crystal; space group; system; method; volume [A^3/atom]; measured
Zr₂Fe; I4/mcm; uniaxially strained by +1.5% along [100]; DFT (r2SCAN); 18.6; unstrained Zr2Fe (I4/mcm): volume 19.01 Å³/atom (diffraction)
KLaHf₂O₆; Amm2; -; DFT (PBEsol); 13.6; -